Calculated properties

compound	symmetry	system	lab value	theory	remark	formation energy per atom [eV/atom]
tetragonal Al2O2Se	I4/mmm, tetragonal	-	-	LDA	-	-2.06
cubic trizinc diphosphide	Ia-3, cubic	-	Zn3P2 (P42/nmc): formation enthalpy -165.3 kJ/mol (298 K)	RPBE	doubtful: it includes the strain energy of another functional's geometry	-0.21
CuAg2Sn	Fm-3m	-	-	MS2	doubtful: it includes the strain energy of another functional's geometry	0.07
Cu2CdSnO4	P-31m	-	-	MACE-MPA-0 (machine-learned potential)	-	-1.14
monoclinic titanium orthosilicate	P2, monoclinic	-	-	MACE-MPA-0 (machine-learned potential)	-	-3.05
In6AlP5As2	R3m	-	-	rVV10	-	-0.24
CrMoC	I-4m2	-	-	PET-OMat-S (machine-learned potential)	-	0.01
tetragonal Cd2CuO2Cl2	I4/mmm, tetragonal	-	-	TPSS	doubtful: it includes the strain energy of another functional's geometry	-0.78
tetragonal rubidium tetrabromopalladate(II)	P4/mmm, tetragonal	-	-	PET-OMat-S (machine-learned potential)	-	-1.33
ZnFeC2O6	R-3	-	-	PBE	-	-1.30
orthorhombic ordered InP0.4As0.6	Imm2, orthorhombic	-	-	LDA	doubtful: it includes the strain energy of another functional's geometry	-0.20
PdSb	P63/mmc	started as wurtzite	-	PET-OMat-S (machine-learned potential)	-	-0.19
SnGeSi4N8	Pm	-	-	PET-OMAD-S (machine-learned potential)	-	-0.76
monoclinic TiVCo2Si2	P21/m, monoclinic	-	-	PBEsol	doubtful: it includes the strain energy of another functional's geometry	-0.76
cubic gallium(III) phosphide	Pa-3, cubic	-	GaP (zincblende, F-43m): formation enthalpy -102.5 kJ/mol (300 K)	RPBE	-	-0.23
rhombohedral lithium aluminum ditelluride	R-3m, rhombohedral	-	-	SevenNet-l3i5 (machine-learned potential)	-	-0.60
cubic TiNi2Al	Fm-3m, cubic	-	-	r2SCAN	-	-0.64
trigonal WHf3Se2Te6	P3m1, trigonal	-	-	rev-vdW-DF2	-	-0.58
orthorhombic Ba2BeO3	Cmce, orthorhombic	-	-	PBEsol	-	-2.72
hexagonal nickel monoaluminide	P-6m2, hexagonal	-	NiAl (CsCl type, Pm-3m): formation enthalpy -28.3 kcal/mol (298 K)	PBE	-	-0.47
orthorhombic Co2TiO5	Cmcm, orthorhombic	-	-	PBE+U	-	-2.04
RbZnScN2	P-4m2	-	-	PBE	-	-0.60
rhombohedral InBAsSb	R3m, rhombohedral	-	-	PBEsol	-	0.15
SnGeSi2O8	C2	-	-	PW91	doubtful: it includes the strain energy of another functional's geometry	-2.09
monoclinic Cu2P2S7	C2/m, monoclinic	-	-	MACE-MPA-0 (machine-learned potential)	doubtful: it relaxed to a cell whose proportions differ from the given one's by over 8%	-0.02
cubic CoPt	Pm-3m, cubic	-	CoPt (P4/mmm): formation enthalpy -25 kJ/mol (thermochemical compilation)	PBEsol	-	0.12
monoclinic TaTi2Se6	C2/m, monoclinic	-	-	rVV10	-	-0.97
FeC2N2O2	C2/m	-	-	r²SCAN+rVV10	doubtful: it includes the strain energy of another functional's geometry	-0.50
orthorhombic dipotassium tritelluride	Pnma, orthorhombic	-	-	PET-OMAD-S (machine-learned potential)	doubtful	-0.71
trigonal Sc3C2I	P-3m1, trigonal	-	-	r2SCAN	-	-0.93
cubic Rb3Bi	-	-	-	r2SCAN	-	-0.47
monoclinic ordered Mg0.5Zn0.5Te	Cm, monoclinic	-	-	PBEsol	-	-0.59